compound & space group & method & remark & result & observed \\
\hline
Sr2Bi3Fe3O12 & P1 & r²SCAN & - & largest local moment 3.81 μ_B; spontaneous magnetization 0.23 T; ferromagnetic stabilization energy relative to the lowest competing magnetic order -186 meV per magnetic atom & - \\
KV2P2 & I4/mmm & r²SCAN & - & largest local moment 1.05 μ_B; spontaneous magnetization 0.00 T; absolute spin polarisation at the Fermi level 0.0 %; ferromagnetic stabilization energy relative to the lowest competing magnetic order -47.1 meV per magnetic atom & - \\
La5Pt2In4 & Pbam & r²SCAN & - & largest local moment 0.11 μ_B; spontaneous magnetization 0.01 T; absolute spin polarisation at the Fermi level 6 % & - \\
KGdGeS4 & P2_1, no. 4 & r²SCAN & - & largest local moment 6.98 μ_B; spontaneous magnetization 0.00 T; ferromagnetic stabilization energy relative to the lowest competing magnetic order 0.0 meV per magnetic atom & - \\
Y2Sc5Cl10 & C2/m, no. 12 & r²SCAN & - & largest local moment 0.31 μ_B; spontaneous magnetization 0.02 T; absolute spin polarisation at the Fermi level 37 %; ferromagnetic stabilization energy relative to the lowest competing magnetic order 10 meV per magnetic atom & - \\
BeMnAlO4 & Imma & r2SCAN+U & - & largest local moment 3.29 μ_B; spontaneous magnetization 0.00 T; ferromagnetic stabilization energy relative to the lowest competing magnetic order -67 meV per magnetic atom & - \\
trirutile nickel tantalate & - & r2SCAN+U & the magnetic order is undecided & largest local moment 1.72 μ_B; spontaneous magnetization 0.23 T; ferromagnetic stabilization energy relative to the lowest competing magnetic order 0.0 meV per magnetic atom & ordered moment = 1.6 μB (for Ni, 1.5 K, neutron powder diffraction) \\
KFeTeO6 & Imma, no. 74 & r2SCAN+rVV10 & - & largest local moment 2.23 μ_B; spontaneous magnetization 0.00 T; ferromagnetic stabilization energy relative to the lowest competing magnetic order -3 meV per magnetic atom & - \\